DFT results

Formula & Space group & Case & expt. & Functional & Theoretical smallest direct gap [eV] \\
\hline
GeTi$_2$O$_6$ & C222 & - & - & HSE06 & 5.381 \\
ordered Sn$_{0.5}$Ge$_{0.5}$S & Pmn2$_1$ & - & - & HSE06@PBE & 1.600 \\
t-hafnia & - & +1% uniaxial deformation along [001] & unstrained HfO2 (monoclinic, P21/c): smallest direct gap = 5.61 eV (powder, 300 K, diffuse reflectance) & LDA & 4.552 \\
PTO (PbTiO$_3$) & Pm-3m & in the PbHfO$_3$ lattice & - & GW (G0W0@PBE) & 2.677 \\
rhombohedral aluminium fluoride & - & - & band gap = 11.0 eV (approximate value) & rSCAN & 8.736 \\
chalcopyrite magnesium silicon arsenide & I-42d & - & band gap = 1.83 eV & PBE & 1.258 \\
ScGe$_2$SbS$_5$ & P3m1 & - & - & r2SCAN0 & 1.830 \\
quartz-type gallium orthophosphate & - & - & band gap = 7.1 eV & r2SCAN & 5.184 \\
Zn$_2$Cs$_2$Cl$_3$Br$_3$ & P-6m2 & +1.2% biaxial strain parallel to (10-10) & - & PBE0@PBE & 5.439 \\
TaSbO5 & Pm & - & - & HSE06@PBE & 3.380 \\
AlScY$_2$O$_6$ & P-6m2 & - & - & GW (G0W0@PBE) & 5.468 \\
rubidium hexafluoroarsenate (RbAsF$_6$) & R-3 & - & - & HSE06 & 7.462 \\
indium monosulfide (InS) & P6$_3$/mmc & - & InS (orthorhombic, Pnnm): smallest direct gap = 2.58 eV (single crystal, 10 K, optical absorption) & GW (G0W0@PBE) & 1.480 \\
TiBi$_2$PbO$_6$ & R32 & under 6 GPa pressure & - & HSE06 & 1.657 \\
VTaO$_5$ & Pmm2 & - & - & PBEsol+U & 1.498 \\
KMgP & P4/nmm & - & - & GW (G0W0@PBE) & 2.543 \\